GeSbSe (No. 12) by r2SCAN+rVV10 → volume 28.4 Å³/atom
Li2La3Ga2Ge3O5 (No. 166) by DFT-r2SCAN → volume 17.0 Å³/atom
SrSc4O6 (No. 63) by DFT-r2SCAN → volume 12.1 Å³/atom
zinc oxide (No. 216) by DFT-r2SCAN → volume 11.8 Å³/atom; vs observed: ZnO (P63mc): volume 11.80 Å³/atom (diffraction)